Calculated properties

At the MACE-MPA-0 (machine-learned potential) level, ordered Hg0.8Zn0.2S0.2Te0.8 (Cm) shows a volume per atom of 33.3 Å³ per atom.
According to SevenNet-0 (machine-learned potential), B2S3 (Cmc21) (+1% uniaxial strain along [100]) has a volume per atom of 15.5 Å³ per atom. In experiments on unstrained B2S3 (P21/c), the volume is 20.04 Å³/atom (diffraction).
According to GGA-PBEsol, Cd3Mg3S2Se4 (P3m1) has a CBM effective mass of 0.15 mₑ.
At the GFN1-xTB (tight binding) level, ordered Ga0.5Al0.5P (P2/m) shows a volume per atom of 23.0 Å³ per atom.
At the GGA-PBEsol level, Pd3In (Pm-3m) (+2% [001] uniaxial strain, lateral dimensions fixed) shows a lowest zone-center optical phonon frequency (negative if imaginary) of 115.6 1/cm.
According to GGA-PBEsol, ordered Co2NiAl0.5In2.5 (I4/mmm) has a volume per atom of 14.1 Å³ per atom.
According to GGA-PBEsol, wurtzite GaN (P63mc) ((10-10) biaxial strain, ε = -1%) has a static dielectric constant of 10.2. When unstrained GaN (hexagonal, P63mc) is measured, the static permittivity is 9 (298 K).
At the r²SCAN level, RbNaHgF6 (P312) shows a formation energy per atom of -1.88 eV per atom.
At the LAK level, CaPd2P2 (P4/mmm) shows a formation energy per atom of -0.78 eV per atom.
At the HSE level, In2N (R-3m) (remark: without LO-TO splitting) shows a highest-frequency Γ mode without LO–TO splitting of 311 1/cm.
At the HSE level, ordered Rb2Te0.5Se0.5 (P4/mmm) shows a theoretical energy gap of 2.62 eV.
According to r²SCAN, Ta2NbIr (P42/mmc) has a resistivity ρ at 300 K of 19.8 uOhm cm.